First-principles data

1. CaBi2SiO6 (space group R3): SevenNet-l3i5 (machine-learned potential) V/N 13 Å³ per atom
2. orthorhombic CaZrO3 (space group Pnma), -1.6% uniaxial strain along [010]: rigid-ion Morse (force field) V/N 13 Å³ per atom; vs observed: unstrained CaZrO3 (Pnma): volume = 12.87 Å³/atom (diffraction)